Computed values

Fe3Pt5 (Pm)
functional: EAM (force field)
wavenumber of the lowest-lying optical phonon at the Brillouin zone centre (negative if imaginary): 56.72 cm^-1

Fe₂Co₂Ni (R3m)
functional: r2SCAN
mass density: 8.561 g cm⁻³
average nearest-neighbor distance ⟨dNN⟩: 2.478 Å
lattice parameter a: 2.505 Å
cell length c: 30.86 Å
⟨d⟩ from the Ni site to its 12 NNs: 2.501 Å

AgF₂H (R3̄m)
functional: revPBE+D3(BJ)
formation energy: -1.17 eV atom⁻¹

LiVO₂ (R3̄m), uniaxial [0001] strain of -3%, laterally clamped
functional: PBEsol
electronic DOS in a window of about ±0.2 eV centered on the Fermi energy: 0.508 states/eV per atom
average Fermi velocity: 2.894 10⁵ m/s
E(ε) − E(0): 7.142 meV atom⁻¹
uniaxial stress (+ tensile, − compressive): -8.917 GPa

CdHg₂Te₃ (C2), [100] axis strained uniaxially by -1.5%
functional: MACE-MPA-0 (machine-learned potential)
cell volume per atom: 33.7 Å³/atom

NbWSe₄ (P3̄m1)
functional: PBE+D3(BJ)
lattice parameter a: 3.348 Å
cell length c: 25.36 Å
mass density: 7.996 g cm⁻³
average nearest-neighbor distance ⟨dNN⟩: 2.564 Å

SiSn (Pmma), -3% uniaxial strain along [010]
functional: r2SCAN
E(ε) − E(0): 8.570 meV atom⁻¹
uniaxial stress (+ tensile, − compressive): -3.427 GPa

Co2NiPtGe2Si2 (Pmm2)
functional: PBEsol
lattice parameter a: 3.108 Å
b: 3.327 Å
cell length c: 9.775 Å
mass density: 9.415 g cm⁻³
average nearest-neighbor distance ⟨dNN⟩: 2.366 Å

InGa4As5 (R3m)
functional: HSE06
calculated Eg^dir: 0.863 eV
expt.: Ga0.8In0.2As (alloy, F-43m): band gap 1.13 eV (film, 300 K, direct, epitaxial single crystal on (100) GaAs, n = 1e17 to 1e18 cm-3, electroreflectance)

FePt₂Cu (Pmmm), [010] axis strained uniaxially by -1%
functional: PBEsol
calculated energy gap: 0.00 eV

NbW₃S₂Se₆ (Cm), +1.6% biaxial strain parallel to (001)
functional: PBE+D3(BJ)
cell volume per atom: 20.0 Å³/atom

CsZn₂Al₂ (I4/mmm)
functional: LDA
mass density: 4.554 g cm⁻³
average nearest-neighbor distance ⟨dNN⟩: 2.813 Å
lattice parameter a: 4.605 Å
⟨d⟩ from the Cs site to its 16 NNs: 3.573 Å

SrCaFeNbO₆ (F4̄3m), at 20 GPa
functional: revTPSS
net spin moment: 0.10 Bohr magnetons per atom

rhombohedral barium titanate (R3m)
functional: GW (G0W0 from PBE)
calculated energy gap: 3.93 eV
expt.: BaTiO3 (perovskite, P4mm): band gap 3.22 eV

zinc gallium telluride (I4̄), using the CdGa₂Te₄ cell parameters
functional: PBE
electron effective mass: 0.10 m0

BaNCTeCl (P2₁/m), +1.2% biaxial strain parallel to (100)
functional: PBE
cell volume per atom: 28.9 Å³/atom

tungsten disulfide, two-dimensional crystal
functional: PBE
ionization potential (IP): 5.71 eV

lutetium tantalate (P4̄2₁m)
functional: MACE-MPA-0+D3(BJ) (machine-learned potential)
cell volume per atom: 12.7 Å³/atom
expt.: LuTaO4 (P2/c): volume 11.92 Å³/atom (diffraction)

Ge₂SbAlS₅, two-dimensional crystal, biaxial strain ε∥ = -1.6%
functional: PBE
remark: doubtful
electron affinity: 4.13 eV

Mg₂AuCu₃ (R3̄m)
functional: r2SCAN
electronic DOS in a window of about ±0.2 eV centered on the Fermi energy: 0.407 states/eV per atom

NaSr₂CBr (P4mm)
functional: PBE
formation energy: -0.22 eV atom⁻¹

ScLuO₃ (R32)
functional: PBEsol
calculated energy gap: 4.23 eV

HfZrTi₂S₈ (P3m1)
functional: optB88-vdW
remark: doubtful: the gap is so narrow that the bands may be inverted
hole effective mass (harmonic mean over directions): 0.745 m0

ScB3N4 (Imm2)
functional: PBE+D3(BJ)
cell volume per atom: 10.4 Å³/atom